Formula, Symmetry, Method, Remark, Result, experimental value
MnGeP2, I-42d, PBE+D3, D3 may have made this false, formation energy -0.13 eV per atom, -
Pd3P2S8, P-3m1, optB88-vdW, -, average volume per atom 23.4 Å3/atom, volume 22.54 Å³/atom (diffraction)